SrTh2Se5 (P21/c): theory against experiment

Volume: calculated: r2SCAN+rVV10 27.16 Å³/atom | measured: 26.64 Å³/atom (113 K, diffraction)